Calculated properties

According to PET-OMat-S (machine-learned potential), Fe4Co8Si3Ge [Pm-3m] has a volume of 11.3 Å³/atom.
According to DFT (PBEsol), Be6CdHgS8 [F-43m] has a volume of 16.7 Å³/atom.
At the DFT-LDA level, MgSiSbAs [I212121] shows a volume of 26.2 Å³/atom.
At the SOGGA level, MgCdHgZnS4 [I-4] shows a volume of 22.6 Å³/atom.
According to r2SCAN meta-GGA, Ru4Co3NiAl8 [I4/mmm] has a volume of 12.4 Å³/atom.
At the r2SCAN meta-GGA level, Ag4Sn2Se5 [R-3m] shows a volume of 25.3 Å³/atom.
At the HSE12s level, Ti2ZnGa3 [P2/m] shows a volume of 15.3 Å³/atom.
According to MACE-MPA-0 (machine-learned potential), strontium metaniobate [C2/m] has a volume of 15.3 Å³/atom. Experiment gives SrNb2O6 (P21/c) a volume of 13.18 Å³/atom (diffraction).
At the DFT (PBEsol) level, SrAuAl [Pnma] shows a volume of 23.0 Å³/atom.
At the PET-OMat-S (machine-learned potential) level, CuAg3Cd2Ge2S4Se4 [C2] shows a volume of 24.5 Å³/atom.
At the DFT (PBEsol) level, Hf3Ti2In [Cmmm] shows a volume of 19.7 Å³/atom.
According to DFT (PBEsol), Co2Zr2TiGe4 [Cm] has a volume of 15.4 Å³/atom.